Simulation summary

tetragonal Ta8AlGaGe2 in P422 by PET-OMAD-S (machine-learned potential) (remark: without LO-TO splitting) -> ω_max(Γ) 409 cm⁻¹
tetragonal ScNb2Mg in P4/mmm by BEEF-vdW (remark: without LO-TO splitting) -> ω_max(Γ) 317 cm⁻¹
tetragonal Co2VSi2 in I4/mmm by HSE12s (remark: without LO-TO splitting) -> ω_max(Γ) 579 cm⁻¹
monoclinic In4Al2NSb5 in Pm by DFT (r2SCAN) (remark: without LO-TO splitting) -> ω_max(Γ) 480 cm⁻¹
trigonal Ti3S4Te2 in P3m1, fixed Zr3S4Te2 cell by rVV10 (remark: without LO-TO splitting) -> ω_max(Γ) 299 cm⁻¹
ReMoB2 in Amm2 by DFT (PBEsol) (remark: without LO-TO splitting) -> ω_max(Γ) 712 cm⁻¹
orthorhombic Cs3TaTe2Po2 in Fmm2 by PET-MAD-S 1.6 (machine-learned potential) (remark: without LO-TO splitting) -> ω_max(Γ) 218 cm⁻¹
CaO3 in Aea2, +1.5% biaxial strain in the (001) plane, other dimensions held by DFT (PBEsol) (remark: without LO-TO splitting) -> ω_max(Γ) 921 cm⁻¹
HfCuIn in P63mc by PET-OMat-S (machine-learned potential) (remark: without LO-TO splitting) -> ω_max(Γ) 207 cm⁻¹
Bi2O2S in P-3m1, +2% biaxial strain in the (0001) plane by DFT (r2SCAN) (remark: without LO-TO splitting) -> ω_max(Γ) 393 cm⁻¹
Cs2LiAgThO4 in Cm by DFT (PBEsol) (remark: without LO-TO splitting) -> ω_max(Γ) 591 cm⁻¹
Ag3PS4 in I-42m by DFT (PBEsol) (remark: without LO-TO splitting) -> ω_max(Γ) 477 cm⁻¹
tetragonal BaMgZrSe4 in P4/nbm by PET-OMAD-S+D3(BJ) (machine-learned potential) (remark: without LO-TO splitting) -> ω_max(Γ) 351 cm⁻¹
trigonal RbCaSbI6 in P312, +1.5% equibiaxial strain in (0001), other strain components zero by hybrid DFT (HSE06) (remark: without LO-TO splitting) -> ω_max(Γ) 177 cm⁻¹
tetragonal MoGeAs in P4/nmm by MACE-MPA-0 (machine-learned potential) (remark: without LO-TO splitting) -> ω_max(Γ) 252 cm⁻¹
trigonal BaZrSb2O8 in P-3m1, fixed BaZrP2O8 cell by DFT (r2SCAN) (remark: without LO-TO splitting) -> ω_max(Γ) 1100 cm⁻¹
Ta2NbPtS8 in Pmm2 by HSE06+D3(BJ) (remark: without LO-TO splitting) -> ω_max(Γ) 416 cm⁻¹
tetragonal HfRuNiSi2 in I-4m2 by DFT (PBEsol) (remark: without LO-TO splitting) -> ω_max(Γ) 543 cm⁻¹
BaHSI in P63mc by DFT (r2SCAN) (remark: without LO-TO splitting) -> ω_max(Γ) 2693 cm⁻¹
6H-plumbous iodide by rVV10 (remark: without LO-TO splitting) -> ω_max(Γ) 121 cm⁻¹; vs lab value: PbI2 (layered hexagonal, P-3m1): highest zone-centre phonon = 94.1 cm⁻¹ (film, 300 K, Raman)
rhombohedral CaZnGa2 in R-3m by hybrid DFT (HSE06) (remark: without LO-TO splitting) -> ω_max(Γ) 207 cm⁻¹
cubic KTlGeCl6 in F-43m, fixed CsKGeCl6 cell by PET-OMat-S (machine-learned potential) (remark: without LO-TO splitting) -> ω_max(Γ) 285 cm⁻¹
Au3In in Pmmn, +1.5% biaxial strain in the (001) plane by MACE-MPA-0 (machine-learned potential) (remark: without LO-TO splitting) -> ω_max(Γ) 126 cm⁻¹
orthorhombic Ga4AlP4Sb in Imm2, (001)-plane biaxial strain: -2% by GFN1-xTB (tight binding) (remark: without LO-TO splitting) -> ω_max(Γ) 435 cm⁻¹
Sn2Ge2S3Se in Cm, +2% biaxial strain in the (001) plane, other dimensions held by DFT (PBEsol) (remark: without LO-TO splitting) -> ω_max(Γ) 230 cm⁻¹
tetragonal Co2Ni3Ag in P4/mmm, (001)-plane biaxial strain: -1.5% by DFT (PBEsol) (remark: without LO-TO splitting) -> ω_max(Γ) 284 cm⁻¹
tetragonal HfMo3 in P4/mmm by PET-OMAD-S (machine-learned potential) (remark: without LO-TO splitting) -> ω_max(Γ) 235 cm⁻¹
β-Ti3Au in Pm-3n by hybrid DFT (HSE06) (remark: without LO-TO splitting) -> ω_max(Γ) 322 cm⁻¹
rhombohedral elemental manganese in R-3m by hybrid DFT (HSE06) (remark: without LO-TO splitting) -> ω_max(Γ) 275 cm⁻¹
monoclinic InGa3AlAs2Sb3 in Cm, at a pressure of 3 GPa by DFT (PBEsol) (remark: without LO-TO splitting) -> ω_max(Γ) 340 cm⁻¹
Ti2Cr in Cmcm, +1.2% uniaxial strain along [010] by DFT (PBEsol) (remark: without LO-TO splitting) -> ω_max(Γ) 267 cm⁻¹
rhombohedral GaAl3P2Bi2 in R3m, +1.5% equibiaxial strain in (0001), other strain components zero by DFT (PBEsol) (remark: without LO-TO splitting) -> ω_max(Γ) 407 cm⁻¹